## Au [Fm-3m]
r2SCAN results
calculated band-gap energy: 0.00 eV
experiment: band gap 0 eV (a metal, no gap)

## WS2, sheet
HSE06@PBE results
calculated band-gap energy: 2.47 eV

## hafnium(IV) selenide (HfSe2), isolated sheet
revTPSS results
calculated band-gap energy: 0.56 eV

## ordered MoS1.5Se0.5 [P3m1, no. 156]
PBEsol results
calculated band-gap energy: 0.64 eV
experiment: MoS1.5Se0.5 (alloy, P63/mmc): optical gap 1.79 eV (1 layer, photoluminescence)

## BeSiCS, isolated sheet, 2L, parallel orientation, S eclipsing S
PBE+D3(BJ) results
calculated band-gap energy: 0.00 eV

## carbon (C), isolated sheet, bilayer, parallel stacking, C above a hollow site
HSE03 results
calculated band-gap energy: 0.00 eV

## platinum(IV) selenide (PtSe2), isolated sheet
HSE06 results
calculated band-gap energy: 1.91 eV

## BiSbSe2Te, sheet, two layers, turned 180°, Se over Se
PBE0@PBE results
calculated band-gap energy: 1.80 eV